crystal	space group	experiment	functional	shear modulus G [GPa]	modulus of elasticity [GPa]	Poisson's ratio (μ)	mass density [g cm⁻³]	bulk modulus B [GPa]	universal elastic anisotropy (A_U)
VMg15	P-6m2, hexagonal	-	DFT (r2SCAN)	27.5	67.8	0.23	1.96	42.3	0.08
Mg31ZnO32	Pm-3m	-	DFT (r2SCAN)	133	315	0.19	3.71	168	0.17
CsCl-type ZnMn	-	-	DFT (r2SCAN)	37.5	99.2	0.32	7.09	94.0	31
ZnTi	Pmma, orthorhombic	-	DFT (r2SCAN)	51.1	133	0.30	6.07	113	0.68
IrHoGe	Pnma, orthorhombic	-	DFT (r2SCAN)	72.2	187	0.29	13	149	0.33
SnAg2BaTeS3	P1, triclinic	-	r2SCAN+rVV10	14.0	36.5	0.31	5.39	29.8	0.97
SrGa2Se2S2	Cccm	-	r2SCAN+rVV10	24.4	60.6	0.24	4.26	38.0	0.46
Nb11Ti	Cmmm, orthorhombic	-	DFT (r2SCAN)	23.7	68.0	0.43	8.25	168	3.0
RbH3P2O6	P-1, triclinic	-	DFT (r2SCAN)	9.6	24.9	0.30	2.57	20.7	1.5
RhMoTi2	P4/mmm, tetragonal	-	DFT (r2SCAN)	55.9	153	0.37	8.07	195	1.2
BiIn2Se4	Imma	-	r2SCAN+rVV10	9.0	25.6	0.42	6.14	53.2	0.41
In(IO3)3	R-3	-	r2SCAN+rVV10	20.4	52.7	0.29	5.54	40.5	1.9
ZrIn3Y3Se8	R-3m, rhombohedral	-	r2SCAN+rVV10	25.1	61.3	0.22	5.14	36.5	0.53
ZnGa2Se2S2	C2	-	DFT (r2SCAN)	29.6	73.6	0.24	4.48	47.8	0.88
niobium pyrophosphate	P21, monoclinic	-	DFT (r2SCAN)	31.7	81.2	0.28	3.14	45.6	6.3
Tl3Sr5	I4/mcm, tetragonal	-	DFT (r2SCAN)	11.3	29.1	0.29	5.55	22.4	1.2
Sn2GaPt2RhY3	Amm2, orthorhombic	-	DFT (r2SCAN)	48.4	128	0.32	9.51	117	0.77
Ba2CuRuO6	I4/mmm	-	DFT (r2SCAN)	60.3	156	0.29	6.77	118	0.75
Al4Ni5Mn	P4/mmm, tetragonal	-	DFT (r2SCAN)	71.5	188	0.32	6.39	171	3.6
LiSrBS3	Pnma	-	DFT (r2SCAN)	21.4	54.0	0.26	2.75	37.9	0.29
Al4Ag3CuLa2	P-4m2, tetragonal	-	DFT (r2SCAN)	32.5	86.5	0.33	6.18	84.0	0.45
Y2ZnBi4	P-4m2	-	r2SCAN+rVV10	30.1	77.4	0.29	9.13	59.1	0.43
Ag5Zr	P4/mmm, tetragonal	-	DFT (r2SCAN)	28.9	79.2	0.37	9.64	102	1.7
Zn6Mg6La	Immm, orthorhombic	-	DFT (r2SCAN)	43.6	105	0.20	4.60	59.2	0.18
Ir2Ni4Sr3	C2/m, monoclinic	-	DFT (r2SCAN)	33.7	88.1	0.31	8.13	72.4	2.6
Al3Ag4	P-1, triclinic	-	DFT (r2SCAN)	36.0	96.8	0.35	7.43	103	1.1
Rh6ZrSc5	Cmmm, orthorhombic	-	DFT (r2SCAN)	46.0	126	0.36	7.69	153	0.34
Cr2FeSrO8	C2/m, monoclinic	-	r2SCAN+U	21.2	57.9	0.36	3.56	68.6	2.3
V2P5O16	P2/c	-	r2SCAN+U	38.8	89.7	0.16	2.67	43.5	0.50
C15 Ir2Sr	-	bulk modulus = 148.7 GPa (cubic Laves phase C15 (MgCu2 type))	DFT (r2SCAN)	60.6	162	0.33	13.7	160	0.04
GaHfSi	Cmcm, orthorhombic	-	DFT (r2SCAN)	86.3	211	0.22	9.07	124	0.54
LaSi3N5	P212121	Young's modulus = 246 GPa (ceramic), Poisson's ratio = 0.238 (ceramic)	DFT (r2SCAN)	102	257	0.26	4.56	174	0.26